Simulation summary

DFT (PBE) gives a sheet of HfSSe [P3m1] (1 layer) an electron affinity of 5.00 eV.
HSE06@PBE gives a (010) slab of Nb$_{2}$O$_{5}$ (niobium oxide) [Pmmn] (12.9 Å slab) an electron affinity of 3.87 eV. In the lab, Nb2O5 (phase not stated) shows an electron affinity of 4.33 eV.
HSE06@PBE predicts that a sheet of ordered W$_{0.5}$Mo$_{0.5}$S$_{2}$ [Pmmn] (1L nanosheet) has an electron affinity of 3.62 eV.
PBE0@PBE gives a (110) slab of ZnTe (zinc telluride) [F-43m] (6.6 Å slab) an electron affinity of 3.02 eV. Experiment gives ZnTe (cubic, F-43m) an electron affinity of 3.5 eV.
DFT (PBE) predicts that a (11-20) slab of InScNP [R3m] (3.8 Å slab) has an electron affinity of 3.48 eV.
DFT-LDA gives a sheet of PbBr2 [P3m1] (1 layer) an electron affinity of 4.64 eV.
PBE+D3 predicts that a sheet of BiSbTe$_{3}$ [R3m] (1L nanosheet) has an electron affinity of 4.25 eV.
HSE06@PBE gives a (010) slab of monoclinic NaOH [P2$_{1}$/m] (6.8 Å slab) an electron affinity of 1.31 eV.
r2SCAN meta-GGA predicts that a (010) slab of Ag$_{2}$S (silver sulfide) [Cmcm] (14.8 Å slab) has an electron affinity of 4.45 eV. Experimentally, Ag2S (P21/c) has an electron affinity of 3.66 eV.
HSE06 hybrid DFT predicts that a (11-20) slab of In$_{2}$Ga$_{2}$P$_{3}$As [R3m] (6.1 Å slab) has an electron affinity of 4.46 eV.
r2SCAN+rVV10 predicts that a sheet of beta-MgCl$_{2}$ (2 ML) has an electron affinity of 1.82 eV.
r2SCAN+rVV10 gives a (100) slab of Cs$_{2}$Se$_{3}$ (cesium selenide) [Cmc2$_{1}$] (16.2 Å slab) an electron affinity of 3.51 eV.
revTPSS gives the (110) surface of rock-salt CaSe [Fm-3m] (10.5 Å film) an electron affinity of 2.43 eV. Measurements on CaSe (Fm-3m) find an electron affinity of 2.32 eV (temperature dependence of conductivity and thermionic emission).
DFT (PBEsol) predicts that a (100) slab of Ga$_{4}$AlP$_{4}$As [Imm2] (5.8 Å slab) has an electron affinity of 5.09 eV.
HSE06 hybrid DFT gives a neutral sulfur-site vacancy in a sheet of PtS$_{2}$ (platinum sulfide) (in-plane strain ε$_{xx}$ = ε$_{yy}$ = +2%, 36 atoms per cell) (remark: doubtful) an electron affinity of 4.91 eV.
DFT (PBEsol) gives a (001) slab of LiGaO$_{2}$ (lithium gallium oxide) [I4$_{1}$/amd] (4.3 Å slab) an electron affinity of 4.87 eV.
DFT (PBE) predicts that the (110) surface of zinc-blende SnC [F-43m] (9.0 Å film, hydrogen-capped) has an electron affinity of 2.84 eV.
PBE0@PBE gives a (001) slab of rocksalt AgCl [Fm-3m] (5.4 Å slab) an electron affinity of 3.73 eV. As measured, AgCl (Fm-3m) has an electron affinity of 3 eV.
AM05 predicts that the (100) surface of BaZn2P2 [I4/mmm] (5.9 Å film) has an electron affinity of 3.44 eV.
r2SCAN+D3(BJ) predicts that a sheet of Bi$_{2}$S$_{3}$ (bismuth sulfide) [R-3m] (2 ML) has an electron affinity of 5.23 eV.
HSE06@PBE gives a (110) slab of cubic SrF$_{2}$ [Fm-3m] (4.1 Å slab) an electron affinity of 1.02 eV.
HSE06 hybrid DFT predicts that a sheet of InI has an electron affinity of 2.49 eV.
DFT (PBEsol) gives a (11-20) slab of SnGeSeTe [R3m] (8.5 Å slab) an electron affinity of 4.11 eV.
WC gives a (110) slab of LiSi$_{2}$N$_{3}$ [Cmc2$_{1}$] (9.2 Å slab) an electron affinity of 1.80 eV.
revPBE+D3(BJ) predicts that a (11-20) slab of InGaZnO$_{4}$ (indium gallium zinc oxide) [R3m] (8.3 Å slab) has an electron affinity of 4.44 eV.
HSE06@PBE gives a (11-20) slab of HfSiC$_{2}$ [P3m1] (8.3 Å slab) an electron affinity of 2.16 eV.
HSE06@PBE predicts that a (10-10) slab of ordered CdS$_{0.5}$Se$_{0.5}$ [P6$_{3}$mc] (3.7 Å slab) has an electron affinity of 3.72 eV.
r2SCAN meta-GGA gives a (010) slab of InGa$_{2}$P$_{2}$As [Cm] (6.0 Å slab) an electron affinity of 4.70 eV.
revPBE predicts that a (110) slab of LaSO [Cmce] (5.4 Å slab) has an electron affinity of 1.48 eV.
DFT (PBEsol) gives a sheet of SnPtS$_{4}$ (tin platinum sulfide) an electron affinity of 4.74 eV.
DFT (PBEsol) gives a (001) slab of pyrite-type MgF$_{2}$ (7.4 Å slab) an electron affinity of 2.64 eV.
PBE+D3(BJ) gives a (11-20) slab of ordered AlAs$_{0.2}$Sb$_{0.8}$ [R3m] (6.4 Å slab) an electron affinity of 4.80 eV.